Simulation summary

YAgAs (yttrium silver arsenide) (P-6m2), constrained to the YPdAs lattice
functional: TM
theoretical band gap: 0.00 eV

Zn5S3TeSe (P1)
functional: SOGGA11
mean electron mass: 0.14 m_e

GeIn2MgN4 (I-42m), (100) in-plane biaxial strain of -0.5%
functional: LDA
volume: 13.3 Å³/atom

bismuth niobate (BiNbO4) (P2/c)
functional: HSE12s+SOC
volume: 13.0 Å³/atom
observed: BiNbO4 (P-1): volume 13.55 Å³/atom (diffraction)

tetragonal PTO (P4mm)
functional: HSE06+BSE
refractive index at 589 nm with excitons: 2.590
observed: refractive index 2.668 (ceramic, at 633 nm, 300 K, ellipsometry)

As4Ga3In4P3 (R3m), [0001] axis strained by +3%, remaining dimensions unchanged
functional: HSE06
theoretical band gap: 0.43 eV

AgCuIn2Te4 (silver copper indium telluride) (I-42m)
functional: PBEsol
lowest optical phonon at the zone centre (negative if imaginary): 36.70 cm⁻¹
mean lattice thermal conductivity at 300 K: 4.123 W/(m K)
lattice thermal conductivity across the c axis at 300 K: 4.284 W/(m K)
lattice thermal conductivity along the c axis at 300 K: 3.800 W/(m K)
mean lattice thermal conductivity at 300 K with a single isotope of each element: 4.153 W/(m K)

SrIr3B2 (strontium iridium boride) (P6/mmm)
functional: PBEsol
lowest optical phonon at the zone centre (negative if imaginary): 95.33 cm⁻¹

intermetallic CoPdAgIn (Pmmm), applied [001]–[010] shear of +4.5%
functional: vdW-DF-C09
remark: doubtful: it relaxed to a cell whose proportions differ from the given one's by over 8%
net moment: 0.25 μB/atom

Ge2SiSn (Fmm2), (010) in-plane biaxial strain of +4.5%
functional: SOGGA
volume: 26.8 Å³/atom

Ge3Si5 (R3m)
functional: GFN1-xTB (tight binding)
remark: without LO-TO splitting
top optical phonon: 440 cm-1

AgBiOSe (P4/nmm), (110) in-plane biaxial strain of +3%, no out-of-plane cell relaxation
functional: r2SCAN
energy relative to the unstrained cell: 17.97 meV/atom
mean in-plane stress, positive in tension: 4.653 GPa

Mg3CdO4 (magnesium cadmium oxide) (P-6m2)
functional: HSE06
density: 4.172 g/cm³
mean distance to the nearest neighbour: 2.061 Å
lattice constant a: 3.622 Å
lattice constant c: 8.734 Å
mean distance from the Cd site to its 5 nearest neighbours: 2.189 Å

intermetallic HfRuRhGa (F-43m), (001) in-plane biaxial strain of +1.5%
functional: r2SCAN
density: 12.18 g/cm³
mean distance to the nearest neighbour: 2.716 Å
shortest distance from Rh to its first shell of neighbours: 2.716 Å
longest distance from Rh to its first shell of neighbours: 2.716 Å
strain normal to the (001) plane: -1.136 %

NiZrF6 (nickel zirconium fluoride) (R-3)
functional: r2SCAN
remark: doubtful: the cell may not be fully relaxed
lowest optical phonon at the zone centre (negative if imaginary): -31.05 cm⁻¹

Li2SiS3 (Cmc21)
functional: r2SCAN+D3(BJ)-ATM
remark: without LO-TO splitting
top optical phonon: 598 cm-1

rubidium hydrosulfide (RbHS) (Cmcm), (001) in-plane biaxial strain of +1%
functional: r2SCAN+D3(BJ)
static permittivity: 5.6

Al4As2SeSn (I-42m)
functional: optB86b-vdW
remark: doubtful: it includes the strain energy of another functional's geometry
energy of formation: -0.36 eV/atom

AlBInSb3 (Cm)
functional: PET-MAD-S 1.6 (machine-learned potential)
volume: 26.7 Å³/atom

C2Nb3Se4Ta (Cm)
functional: r2SCAN+D3(BJ)
theoretical band gap: 0.00 eV

IrNiSi4 (iridium nickel silicide) (R-3m)
functional: PBEsol
volume: 14.2 Å³/atom

ZrMo2Si6 (C222)
functional: HSE06
theoretical band gap: 0.00 eV

CGe2Sn (Pmm2)
functional: optPBE-vdW
volume: 20.1 Å³/atom

Co2GeLaSi (I4mm)
functional: PBEsol
energy of formation: -0.71 eV/atom